Calculated properties

| Compound | Symmetry | Method | Volume per atom [Å³ per atom] | lab value |
|---|---|---|---|---|
| Sc₆CuSb₂ (scandium copper antimonide) | P6̄2m | r2SCAN | 22 | - |
| Na2NiHfO4 | P2/m | r2SCAN+U | 11 | - |
| Zn₃AsI₂Cl | Pm | r2SCAN+rVV10 | 28 | - |
| Cs₆ZnF₈ (cesium zinc fluoride) | R3̄ | r2SCAN | 23 | - |
| InTi₂F₈ (indium titanium fluoride) | Immm | r2SCAN+U | 17 | - |
| AcNiSbH | P3m1 | r2SCAN | 20 | - |
| BaLaAlO₄ (barium lanthanum aluminum oxide) | P2₁/m | r2SCAN | 17 | - |
| Ti₅Al intermetallic | P6̄2m | r2SCAN | 17 | - |
| C₇H₁₄ClN₁₀NdO₆ | P1̄ | r2SCAN+rVV10 | 10 | - |
| KInBr4 | Pnna | r2SCAN+rVV10 | 34 | volume 35.49 Å³/atom (diffraction) |
| CdTi(PO₄)₂ | C2/m | r2SCAN | 12 | - |
| TiTaMo | Cmcm | r2SCAN | 17 | - |
| Ba3ScTi2O8 | P-3m1 | r2SCAN+U | 16 | - |
| Ti₆MoAl₅ intermetallic | Cmmm | r2SCAN | 16 | - |
| C3H4Cl2CuN2S | P21/c | r2SCAN+rVV10 | 12 | volume 13.10 Å³/atom (293 K, diffraction) |
| Y₂Fe₂Al intermetallic | P4/mbm | r2SCAN | 20 | - |
| Zr₂CoNiIr₂Al₂ | P4̄m2 | r2SCAN | 15 | - |
| Hf3Ti | Pmm2 | r2SCAN | 21 | - |
| In8Sn3Bi2 | C2/m | r2SCAN | 29 | - |
| Ca₂RuIrGe₂ (calcium ruthenium iridium germanide) | Ibam | r2SCAN | 20 | - |
| Zr2V2C3 | C2/m | r2SCAN | 12 | - |
| Ag₃ZnAl₂ intermetallic | Imma | r2SCAN | 16 | - |
| VCoPt intermetallic | Cmcm | r2SCAN | 13 | - |
| K₃Ho₂ErSe₆ (potassium holmium erbium selenide) | C2/m | r2SCAN+rVV10 | 28 | - |